ThOTe (P4/nmm, No. 129), with r2SCAN cell and atomic positions | an optimally tuned hybrid with spin-orbit coupling (remark: it relaxed far from the starting structure) | computed least direct gap: 1.35 eV; vs experiment: optical gap 1.45 eV (at an unstated temperature, by optical absorption, on a single crystal)
ceria (CeO2) (Fm-3m, No. 225) | HSEsol | formation energy: -3.61 eV/atom; vs experiment: formation enthalpy -260.5 kcal/mol (CaF2 type, 298 K)